First-principles data

According to PBEsol, TlTaO3 [Fd-3m] has a volume of 15 A^3/atom.

At the r2SCAN level, Mg$_2$TiSiN$_4$ [Pmn2$_1$] (under biaxial strain of +1.5% in the (001) plane, other dimensions fixed) shows a theoretical minimum direct band gap of 3.283 eV.

According to PBEsol+SOC, intermetallic FeCoAl$_2$ [P4/mmm] (remark: doubtful) has a net magnetic moment μ of 0.1 μB/atom.

According to PBEsol, cadmium copper zinc oxide (CdCuZn$_2$O$_4$) [P2/m] (at 12 GPa) has a theoretical band gap E$_g$ of 0.0 eV.

According to HSE06, Ti$_3$SbO$_2$ [P$\bar{3}$m1] (at 3 GPa) has a volume of 12 A^3/atom.

Experiment gives YPt3 (Pm-3m) a volume of 16.84 Å³/atom (diffraction). According to r2SCAN, AuCu3-type YPt$_3$ has a volume of 17 A^3/atom.

According to HSE06, Ta5W4Mo [P4/mmm] has a volume of 17 A^3/atom.

According to PET-OMAD-S (machine-learned potential), indium aluminum nitride (InAl$_3$N$_4$) [R3m] has a B$_0$ of 175 GPa.